Within OFR2, YNiB2 (Amm2) (at 4 GPa) is found to have a volume per atom of 13.1 A^3/atom.

Within SevenNet-0 (machine-learned potential), ordered Ga₀.₄Al₀.₆As (Cm, monoclinic) (under uniaxial strain of -2.4% in the [100] direction) is found to have a volume per atom of 23.3 A^3/atom.

Within r2SCAN+SOC, Ca₂PdAuP₂ (Amm2, orthorhombic) is found to have a volume per atom of 20.3 A^3/atom.

strontium aluminosilicate (P3̄, trigonal) was studied in HSE06, where its volume per atom equals 13.7 A^3/atom.

Within SevenNet-l3i5 (machine-learned potential), SmNi2P2 (Fmmm) is found to have a volume per atom of 14.6 A^3/atom.

SrAuSi (P63/mmc) was studied in WC, where its volume per atom equals 24.0 A^3/atom.

Cu₂ZnZrSe₄ (I4̄, tetragonal) was studied in PET-OMAD-S (machine-learned potential), where its volume per atom equals 22.5 A^3/atom.

Within MS-PBEl, MnP-type NiSi (Pnma) (-1% biaxial strain in the (100) plane) is found to have a volume per atom of 11.7 A^3/atom. In experiments on unstrained NiSi (Pnma), the volume is 12.09 Å³/atom (diffraction).

LaMn₂Al₂C (P4/mmm, tetragonal) was studied in MACE-MPA-0 (machine-learned potential), where its volume per atom equals 15.2 A^3/atom.

InAs (P42/mnm) was studied in r2SCAN, where its volume per atom equals 30.1 A^3/atom. Experimentally, InAs (F-43m) has a volume of 27.79 Å³/atom (diffraction).

Within PET-OMat-S (machine-learned potential), SrSb₂ (P2₁/m, monoclinic) is found to have a volume per atom of 32.5 A^3/atom.

Zn₃Se₂Te (P3m1, trigonal) was studied in PET-OMat-S (machine-learned potential), where its volume per atom equals 25.6 A^3/atom.

InGaAl₂P₃As (Cm, monoclinic) was studied in r2SCAN, where its volume per atom equals 22.2 A^3/atom.

Within PBEsol, SnTaF6 (Fm-3m) is found to have a volume per atom of 21.2 A^3/atom.

Within PBEsol, NaCO₃ (R3̄c, rhombohedral) is found to have a volume per atom of 12.8 A^3/atom.

RbLiGa2S4 (I-4) was studied in PBEsol, where its volume per atom equals 23.2 A^3/atom.